DFT results

## Ba1 H1 Mg1 P1 [P63mc], -2% biaxial strain in the (0001) plane
EV93 results
calculated E_gap: 1.55 eV

## Pd5 Se1 Zn1 [P4/mmm]
r2SCAN results
theoretical density: 10.26 g/cm3
average nearest-neighbor distance ⟨d_NN⟩: 2.601 angstrom
lattice parameter a: 3.955 angstrom
c-axis lattice parameter: 7.000 angstrom
avg. NN distance at the Se site (8 neighbors): 2.545 angstrom
experiment: a = 3.936, c = 6.913 Å (single crystal, 100 K, single-crystal synchrotron X-ray diffraction)

## ordered MoSi0.5Ge0.5 [Cmmm]
r²SCAN-L results
calculated E_gap: 0.00 eV

## In1 La1 Te2 [R3m]
PBEsol results
average volume per atom: 35.8 Å³ per atom

## In1 Lu5 [P4/mmm]
HSE06 results
elastic modulus C33: 53.86 GPa
elastic modulus C44: 11.66 GPa
Poisson's ratio (Hill): 0.349
aggregate compressional wave velocity V_P: 2.636 km/s
shear sound speed (polycrystalline): 1.271 km/s
θ_D from elastic constants: 138.5 K

## alpha-PtO2 [P-3m1]
r²SCAN+rVV10 results
average volume per atom: 11.3 Å³ per atom

## CrVO4-type InVO4
PBEsol results
θ_D from elastic constants: 416.3 K

## Ge3Si2 [R-3m], +4.5% biaxial strain in the (0001) plane
HSE06 results
average volume per atom: 23.4 Å³ per atom

## As1 Bi1 P1 Sb1 Ti4 [P2/m]
MACE-MPA-0 (machine-learned potential) results
remark: without LO-TO splitting
highest Γ-point phonon frequency: 393 cm^-1

## CoSn2I6 [C2/m]
rVV10 results
arithmetic mean of the Voigt and Reuss shear moduli: 6.22 GPa
E_VRH: 16.65 GPa
maximum spin magnetic moment on a single atom: 2.378 μB
Poisson's ratio (Hill): 0.339

## delafossite YCuO2 [R-3m], +2.4% biaxial strain in the (0001) plane
PET-OMAD-S+D3(BJ) (machine-learned potential) results
total energy per atom referenced to zero strain: 10.41 meV per atom
average in-plane stress (tensile positive): 4.522 GPa

## La1 Lu1 Mg1 O6 Si1 [R3]
MACE-MPA-0 (machine-learned potential) results
average volume per atom: 11.0 Å³ per atom

## Hg2 S5 Sn2 Zn1 [R3m]
HLE17 results
direction-averaged hole mass m_h (harmonic mean): 0.459 m0

## Ag1 Al1 In1 Mg1 [Cm]
r2SCAN results
D(E) averaged from about 0.2 eV below to about 0.2 eV above E_F: 0.254 states/eV per atom
mean magnitude of the group velocity on the Fermi surface: 10.57 10⁵ m/s
unscreened plasma energy averaged over polarisation directions: 6.323 eV
(ρλ)_avg over directions: 14.36 10⁻¹⁶ Ω m²

## Br2 I2 Pt1 [P2/m]
rVV10 results
average volume per atom: 30.3 Å³ per atom

## Au2 Na1 P1 Se4 [I222], at 1.5 GPa
PBEsol results
lowest zone-centre optic mode frequency (negative when imaginary): -31.14 cm^-1

## BaPdAgCd [R3m]
PBEsol results
bulk modulus K: 46 GPa

## Cd1 H6 Ru1 Sr1 [R3m]
PBE0 results
average volume per atom: 11.2 Å³ per atom

## AuSbS2 [Pnma]
r²SCAN+D3(BJ)-ATM results
E_f: -0.14 eV per atom

## Ca1 H6 Ir1 K1 [F-43m]
LDA results
static ε_r: 9.6

## Ag1 Ga1 Sr2 [Amm2]
PBEsol results
electrical resistivity at 300 K: 36.3 micro-ohm cm

## ordered Cd0.8Hg0.2Te [I-4]
Stillinger-Weber (force field) results
arithmetic mean of the Voigt and Reuss shear moduli: 18.73 GPa
E_VRH: 49.00 GPa
elastic modulus C11: 64.65 GPa
elastic modulus C12: 30.13 GPa
elastic modulus C13: 32.91 GPa
elastic modulus C33: 61.86 GPa

## Ti2BC [Amm2]
r2SCAN results
lowest zone-centre optic mode frequency (negative when imaginary): 305.6 cm^-1

## Ca1 Ge1 K2 O4 [I-4]
PBEsol results
static ε_r: 11.6